Computed values

BaIn2GeS6 [P1] / HSE / calculated min. direct gap 3.18 eV
CuBS2 [I-42d] / HSE / calculated min. direct gap 2.75 eV / crystal density 4.06 g cm⁻³ / decomposition energy (negative if stable) -54 meV/atom [measured: band gap 3.61 eV (powder, UV-Vis diffuse reflectance)]